Computed values

With optB86b-vdW, we obtain for fcc lithium metal (+1.2% isotropic strain within the (110) plane) a volume per atom of 20.9 A^3/atom. In the lab, unstrained Li (Fm-3m) shows a volume of 21.35 Å³/atom (diffraction).
With DFT (PBEsol), we obtain for LiBSiO4 in #82 (at 10 gigapascals) (remark: without LO-TO splitting) a top zone-centre optical mode of 1004 1/cm.
With DFT-LDA, we obtain for NbCo2Al in #123 a ΔEf of -0.40 eV/atom.
Calculations on hexagonal lithium peroxide (-3% isotropic strain within the (11-20) plane) with DFT (PBEsol) yield a volume per atom of 7.6 A^3/atom. Experiment gives unstrained LiO (P63/mmc) a volume of 8.47 Å³/atom (diffraction).